Calculated properties

HISS gives a 2D sheet of ZrTeHI (space group R3m) (layer count 4) a calculated band gap of 0.0 eV.
MACE-MPA-0+D3(BJ) (machine-learned potential) predicts that CdGa2Se2Te2 (space group P1) has a shear modulus (Hill average) of 18.48 GPa, a Young's modulus (Hill average) of 47.42 GPa and a Poisson's ratio (Hill average) of 0.283.
DFT (PBEsol) gives ordered Ba₀.₂₅Sr₀.₇₅O₂ (space group Pmm2) a mean electron effective mass of 1.84 m_e.
DFT-LDA predicts that Zr2Ti2VN5 (space group R3m) has a density of states within about 0.4 eV of the Fermi level of 0.483 states/eV per atom.
r2SCAN meta-GGA gives Zr₅Te₆ (space group P3̄m1) a formation energy of -1.0 eV/atom.
r2SCAN meta-GGA predicts that Pt replacing Ag in Ag₂Rh₂La₃Ge₄ (space group Immm) (substituted fraction x = 1/6) has a substitution energy of -1.8 eV.
HSE06 hybrid DFT gives Ta replacing Ti in Ti₄O₅ (space group I4/m) (Ta doping level: 6.25%) a density of states within about 0.4 eV of the Fermi level of 0.234 states/eV per atom.
r²SCAN+rVV10 predicts that a 2D sheet of cobalt(III) chloride (space group R3̄) (1-layer) has a formation energy of -0.9 eV/atom.
In experiments on ReNbS4 (alloy, P-6m2), the optical gap is 1.03 eV (1 layer, FTIR absorption onset). HSEsol predicts that a 2D sheet of ReNbS₄ (space group P1̄) (layer count 2) (remark: doubtful) has a calculated smallest direct gap of 0.426 eV.
HISS gives a rubidium triiodide(010) slab (space group Pnma) (13.1 Å thick layer) an ionization energy of 6.8 eV.
In the lab, Ag3AsS3 (R3c) shows a volume of 20.83 Å³/atom (35 K, diffraction). MACE-MPA-0 (machine-learned potential) gives Ag3AsS3 (space group R3c) a volume of 22 Å³/atom.
DFT-LDA predicts that Sn₃FeCa (space group I4mm) has a density of states within about 0.4 eV of the Fermi level of 0.686 states/eV per atom, a spin polarisation near the Fermi level of -39.98 % and a largest spin moment on one atom of 1.778 μB.
HSE06 hybrid DFT predicts that Ge replacing Ga (site 3 of 4) in Al₅Ga₅CdO₁₆ (space group Cm) (substituted fraction x = 1/5) (remark: doubtful: it includes the strain energy of another functional's geometry) has a substitution energy of 2.9 eV.
DFT (PBEsol) gives AlAu (space group I4/mcm) a density of states within about 0.2 eV of the Fermi level of 0.313 states/eV per atom.
PBEsol+SOC predicts that Re replacing Fe in L12 FeNi₃ (space group Pm3̄m) (substituted fraction x = 1/8) has a density of states within about 0.4 eV of the Fermi level of 0.976 states/eV per atom, a net spin moment of the cell of 34.06 μB, a largest spin moment on one atom of 2.980 μB and a largest orbital moment on one atom, in size of 0.058 μB.
DFT (PBEsol) gives a neutral Ca vacancy in CaFe2Al3 (space group Cmcm) (24-atom cell, from the pure elements) a formation energy of 2.4 eV.
r2SCAN meta-GGA predicts that a neutral vacant Al site (5-fold site) in Al₂Cu₂Ca (space group P4/nmm) (30-site supercell) has a density of states within about 0.4 eV of the Fermi level of 0.445 states/eV per atom.
r2SCAN meta-GGA gives Pt₂Ge (space group P31m) a density of states within about 0.4 eV of the Fermi level of 0.229 states/eV per atom.
r²SCAN+rVV10 gives a neutral vacant H site in CoKRb₂H₆ (space group Fm3̄m) (40-site supercell) a net spin moment of the cell of 1 μB and a largest spin moment on one atom of 0.630 μB.
rVV10 predicts that In3BiSSeTe4 (space group Cm) has a density of states within about 0.4 eV of the Fermi level of 0.404 states/eV per atom and an energy of mixing from In4SSeTe4 and Bi4SSeTe4 in the Cm structure of 2.932 meV/atom.
HSE06 hybrid DFT gives the (11-20) surface of PbSn2Se2Te (space group P3m1) (4.3 Å film) a mean distance to the nearest neighbour of 2.808 Å, a distance between the film's outermost nuclei of 2.216 Å and a shortest distance between two atoms of 2.746 Å.
DFT-LDA predicts that Fe replacing Zn in monoclinic zinc tungstate (substituted fraction x = 1/4) has a calculated gap between filled and empty levels of 0.000 eV.
HSE06 hybrid DFT predicts that HfSr₆O₈ (space group Fm3̄m) has a calculated band gap of 5.0 eV.
DFT-LDA predicts that the (100) surface of Ag2CuSnTe4 (space group I-42m) (12.2 Å film) (remark: doubtful: it includes the strain energy of another functional's geometry) has a surface energy of 0.6 J/m2.